Calculated properties

Compound, Space group, Case, expt., Theory, Remark, Result
TiHf2N3, I4/mmm, -, -, DFT (PBE), -, lattice parameter a 3.152 Å; c 13.42 Å; mass density 11.13 g/cc; average nearest-neighbor distance 2.187 Å; mean bond length at the Ti site for 6-fold coordination 2.234 Å
NbTaP2, P-6m2, "substitutional vanadium on the Ta site, 1 in 9", -, SevenNet-0 (machine-learned potential), -, ΔE_sub 0.30 eV
InGaAsSb, R3m, "C_As, 1 in 7", -, DFT (PBE), -, electronic density of states near the Fermi level (within about 0.4 eV) 0.158 states/eV per atom
AlInAs2, R3m, -, -, DFT (PBEsol), -, lattice parameter a 4.160 Å; c 40.82 Å
MgMn6Ge6, P6/mmm, -, "ordered moment = 2.02 μB (for Mn, 1.4 K, neutron powder diffraction)", DFT-LDA, -, electronic density of states near the Fermi level (within about 0.4 eV) 0.766 states/eV per atom; spin polarisation in the vicinity of the Fermi level 5.94 %; maximum site-projected spin moment 1.885 μ_B
TiHfO4, I-4m2, "(100)-oriented surface, 7.8 Å film", -, HSEsol, -, ionisation energy 7.96 eV
Sn2SSe3, -, sheet, -, PBEsol+D3, doubtful, ionisation energy 5.87 eV
CoFe2Mn, P2/m, -, -, DFT (r2SCAN), -, electronic density of states near the Fermi level (within about 0.4 eV) 0.633 states/eV per atom; spin polarisation in the vicinity of the Fermi level -31.31 %; maximum site-projected spin moment 3.217 μ_B
SnTiS4, C2/m, -, -, optB88-vdW, -, heat of formation -1.00 eV/atom
Zr2CAl MAX phase, P63/mmc, -, -, DFT (PBEsol), -, volume 17.0 Å³ per atom
PdTa2S6, C2/m, "sheet, 1 layer", -, DFT-LDA, doubtful: it includes the strain energy of another functional's geometry, heat of formation -0.95 eV/atom
Pt2GeSi, Pm, -, -, TPSS, doubtful: it includes the strain energy of another functional's geometry, heat of formation -0.55 eV/atom
ZnCdCl4, -, sheet, -, WC, -, electron affinity (EA) 3.90 eV
Pb6S3Se2Te, C2/m, "(100)-oriented surface, 12.8 Å film", -, DFT (PBE), -, ionisation energy 4.42 eV
InGa3TeSe3, P3m1, "Br substituting for Te, under -0.75% of biaxial strain in the (0001) plane (on the ordered crystal's own axes), 1 in 4", -, PBE+D3(BJ), doubtful, ΔE_sub -0.11 eV
MoWSe2Te2, Pmn21, "sheet, 1 layer", -, r2SCAN+rVV10, doubtful: it includes the strain energy of another functional's geometry, heat of formation -0.32 eV/atom
Hf2GeSi3N8, Pm, -, -, DFT (PBEsol), -, heat of formation -1.09 eV/atom
In2Sc3N5, Immm, "(010)-oriented surface, 4.5 Å film", -, DFT (r2SCAN), -, electron affinity (EA) 2.22 eV
AlB3N2P2, Cm, "sheet, 2 layers", -, PBE+D3(BJ), doubtful, electron affinity (EA) 3.76 eV
TiZrHf4N6, C2/m, -, -, PET-OMat-S (machine-learned potential), -, aggregate shear-wave velocity VS 3.462 km/s; ΘD (elastic) 508.8 K
Pd7Se2, P21/c, "(010) surface, 10.7 Å film", -, DFT-LDA, doubtful: it includes the strain energy of another functional's geometry, surface energy σ 1.49 J m⁻²
Al12MoWTi2, I4/mmm, "neutral v_Al (next to 8 Al and 4 Ti), 32-atom cell, from the pure elements", -, revTPSS, doubtful: it includes the strain energy of another functional's geometry, E_f 2.13 eV
SnGeS2Se2, Pm, "sheet, 3 layers", -, vdW-DF-cx, doubtful: the gap is so narrow that the bands may be crossed or inverted, calculated smallest direct gap 0.191 eV
B2NP, Cm, "C substituting for N (site 2 of 3), 1 in 6", -, MACE-MPA-0 (machine-learned potential), -, ΔE_sub 1.36 eV